Simulation summary

At the r²SCAN level, ThB2C (space group R-3m) shows a mean atomic volume of 12.4 Å^3/atom.
At the GGA-PBEsol level, Na5Sb2H (space group Amm2) shows a mean atomic volume of 28.4 Å^3/atom.
When BaI2 (Pnma) is measured, the volume is 42.18 Å³/atom (diffraction). At the HSE level, barium diiodide (space group P4/nmm) shows a mean atomic volume of 44.8 Å^3/atom.
According to r2SCAN+rVV10, rhombohedral barium carbodiimide has a mean atomic volume of 19.6 Å^3/atom.
According to r²SCAN, barium germanide (Ba8Ge) (space group Fm-3m) has a mean atomic volume of 63.7 Å^3/atom.
At the r²SCAN level, strontium nickel zinc germanide (Sr6Ni2ZnGe) (space group Pmm2) shows a mean atomic volume of 36.5 Å^3/atom.
At the r²SCAN level, thallium lead selenide (Tl3PbSe4) (space group Pm-3m) shows a mean atomic volume of 27.9 Å^3/atom.
At the r²SCAN level, CsTa(PO4)2 (space group C2/m) shows a mean atomic volume of 16.9 Å^3/atom.
According to r2SCAN+rVV10, KWO2N (space group P4mm) has a mean atomic volume of 13.2 Å^3/atom.
At the GGA-PBE level, Ti2NiH4 (space group I4/mmm) shows a mean atomic volume of 7.5 Å^3/atom.
As measured, Ge (Fd-3m) has a volume of 22.64 Å³/atom (298 K, diffraction). According to r²SCAN, β-tin Ge (space group I41/amd) has a mean atomic volume of 18.7 Å^3/atom.
According to r2SCAN+rVV10, CuMnP2S6 (space group C2) has a mean atomic volume of 19.7 Å^3/atom.
According to r2SCAN+rVV10, TiCuSiAs (space group P4/nmm) has a mean atomic volume of 14.4 Å^3/atom.
Experimentally, Ag3VO4 (C2/c) has a volume of 14.55 Å³/atom (153 K, diffraction). At the r²SCAN level, silver orthovanadate (space group Pmn2_1) shows a mean atomic volume of 14.7 Å^3/atom.
According to r2SCAN+rVV10, AlCrO3 (space group R-3) has a mean atomic volume of 9.0 Å^3/atom.
According to r²SCAN, intermetallic PdCuAl4 (space group P4/mmm) has a mean atomic volume of 16.4 Å^3/atom.
At the r²SCAN level, MgTi2B2O2 (space group R-3m) shows a mean atomic volume of 9.1 Å^3/atom.
According to GGA-PBE, intermetallic Li3Ir (space group Fm-3m) has a mean atomic volume of 13.3 Å^3/atom.
At the r²SCAN level, iron gold selenide (FeAuSe2) (space group I-42d) shows a mean atomic volume of 23.5 Å^3/atom.
When SrCeN2 (R-3m) is measured, the volume is 17.00 Å³/atom (diffraction). At the r²SCAN level, strontium cerium nitride (SrCeN2) (space group R-3m) shows a mean atomic volume of 17.1 Å^3/atom.
At the r²SCAN level, ZrAuIn (space group F-43m) shows a mean atomic volume of 22.5 Å^3/atom.
At the optB86b-vdW level, WI2F6 (space group Fmmm) shows a mean atomic volume of 21.2 Å^3/atom.
At the r²SCAN level, cesium mercury phosphide (CsHg4P3) (space group Amm2) shows a mean atomic volume of 30.3 Å^3/atom.
In the lab, ScGa (Cmcm) shows a volume of 19.98 Å³/atom (diffraction). According to r²SCAN, CrB-type ScGa has a mean atomic volume of 19.9 Å^3/atom.
At the r2SCAN+rVV10 level, cesium telluride (Cs2Te3) (space group Cmc2_1) shows a mean atomic volume of 44.6 Å^3/atom.
According to r2SCAN+rVV10, Hg3Sb2O2F8 (space group P-1) has a mean atomic volume of 16.1 Å^3/atom.
At the r²SCAN level, Li2PdPtH2 (space group P4/mmm) shows a mean atomic volume of 9.8 Å^3/atom.
According to r2SCAN+rVV10, SrSbSe2Br (space group P2_12_12_1) has a mean atomic volume of 29.5 Å^3/atom.
According to r2SCAN+rVV10, Mn2SnS3 (space group P-3m1) has a mean atomic volume of 19.4 Å^3/atom.
Experimentally, HgBr2 (Cmc21) has a volume of 32.73 Å³/atom (diffraction). At the r2SCAN+D4 level, mercury(II) bromide (space group R-3m) shows a mean atomic volume of 32.4 Å^3/atom.
Measurements on TiNBr (Pmmn) find a volume of 18.26 Å³/atom (diffraction). At the r2SCAN+D4 level, alpha-TiNBr (space group Pmmn) shows a mean atomic volume of 18.4 Å^3/atom.
At the GGA-PBE level, intermetallic Mg5HgIn3Al (space group R3m) shows a mean atomic volume of 22.5 Å^3/atom.